Simulation summary

Ni4Si3Ge in Pm, no. 6, (010)-plane biaxial strain: -2.25% by PBE -> DOS near E_F (about ±0.2 eV) 0.263 states/eV per atom, strain energy 5.887 meV per atom, average in-plane stress (tensile positive) -3.295 GPa
Ta2PSbS2 in Cm, no. 8 by PW91 -> DOS near E_F (about ±0.2 eV) 0.336 states/eV per atom
MoGeSi in Cmcm, no. 63, (010)-plane biaxial strain: +1% by PBEsol (remark: doubtful) -> DOS near E_F (about ±0.2 eV) 0.133 states/eV per atom
CuLi4AsF3 in P6/mmm, no. 191, under an applied pressure of 4.5 GPa by PBEsol -> DOS near E_F (about ±0.2 eV) 0.426 states/eV per atom
MoW in Cmmm, no. 65 by rev-vdW-DF2 -> DOS near E_F (about ±0.2 eV) 0.539 states/eV per atom
Ga2AuLi in Fm-3m, no. 225, lattice parameters set to LiIrGa2 values by PBEsol -> DOS near E_F (about ±0.2 eV) 0.211 states/eV per atom, average v_F 10.79 10⁵ m/s, Voigt–Reuss–Hill shear modulus 24.82 GPa, E_Hill 70.80 GPa, C11 163.9 GPa, C12 158.1 GPa
Al3Cu in Pm-3m, no. 221 by LDA -> DOS near E_F (about ±0.2 eV) 0.340 states/eV per atom, average v_F 12.46 10⁵ m/s, Voigt–Reuss–Hill shear modulus 39.31 GPa, E_Hill 105.0 GPa, ΔE (vs. C2/m phase) 19.42 meV per atom, Voigt-Reuss-Hill Poisson ratio ν_VRH 0.335
PbIrTi in P-62m, no. 189, under an applied pressure of 2 GPa by LDA -> DOS near E_F (about ±0.2 eV) 0.908 states/eV per atom
rock-salt scandium(III) nitride, uniaxially strained by -1.2% along [110] by AM05 -> DOS near E_F (about ±0.2 eV) 0.031 states/eV per atom, strain energy 2.087 meV per atom, σ (uniaxial, tension positive) -5.001 GPa
Na3N in P6/mmm, +2.25% shear strain between [0001] and [1-100] by PBE+D3(BJ) (remark: doubtful: the cell isn't fully relaxed) -> DOS near E_F (about ±0.2 eV) 0.089 states/eV per atom, strain energy 0.321 meV per atom, shearing stress (τ) 0.208 GPa
GaGe in P6_3mc, no. 186, lattice parameters set to SnGe values by MS2 -> DOS near E_F (about ±0.2 eV) 0.871 states/eV per atom
MoTiTe4, 2D sheet, lattice parameters set to WMoTe4 values by PBE -> DOS near E_F (about ±0.2 eV) 0.881 states/eV per atom
Ga2O2Se in I4/mmm, no. 139 by LDA -> DOS near E_F (about ±0.2 eV) 0.189 states/eV per atom
B2 iron rhodium in Pm-3m, no. 221, (001)-plane biaxial strain: -3% by r2SCAN -> DOS near E_F (about ±0.2 eV) 0.761 states/eV per atom, average v_F 3.464 10⁵ m/s, spin polarization P close to the Fermi level -75.46 %, largest on-site spin moment 3.355 μB, strain energy 19.94 meV per atom, average in-plane stress (tensile positive) -7.509 GPa [measured: unstrained FeRh (CsCl structure, Pm-3m): ordered moment 3 μB (for Fe, neutron scattering)]
BeAuSb in P6_3mc, no. 186 by PBEsol+D3(BJ) -> DOS near E_F (about ±0.2 eV) 0.126 states/eV per atom
NiZrHf2Si4 in Pm, no. 6, uniaxially strained by -1% along [010] by LDA -> DOS near E_F (about ±0.2 eV) 0.543 states/eV per atom
rock-salt yttrium monoselenide by PW91 -> DOS near E_F (about ±0.2 eV) 0.521 states/eV per atom, average v_F 8.112 10⁵ m/s
InAuPd2 in Fm-3m, no. 225 by LDA -> DOS near E_F (about ±0.2 eV) 0.373 states/eV per atom, average v_F 9.138 10⁵ m/s
TaCr in Cmmm, no. 65 by r2SCAN -> DOS near E_F (about ±0.2 eV) 0.817 states/eV per atom, average v_F 5.355 10⁵ m/s
NbZrPb2O6 in P4mm, no. 99 by PBEsol -> DOS near E_F (about ±0.2 eV) 0.278 states/eV per atom, ΔE (vs. Fm-3m phase) -3.43 meV per atom
Hf2NbTi2C5 in Imm2, +1% biaxial strain in the (001) plane by r2SCAN -> DOS near E_F (about ±0.2 eV) 0.197 states/eV per atom, strain energy 4.174 meV per atom, average in-plane stress (tensile positive) 5.859 GPa
AlNb2C MAX phase, (11-20)-plane biaxial strain: +1.6% by PBEsol -> DOS near E_F (about ±0.2 eV) 0.410 states/eV per atom, strain energy 8.195 meV per atom, average in-plane stress (tensile positive) 5.629 GPa
Ga3InN3Sb in P3m1, no. 156, (0001)-plane biaxial strain: -0.8% by r2SCAN -> DOS near E_F (about ±0.2 eV) 0.118 states/eV per atom
TaScSb2Cl2 in P2/m, no. 10, under an applied pressure of 4 GPa by r2SCAN+SOC -> DOS near E_F (about ±0.2 eV) 0.441 states/eV per atom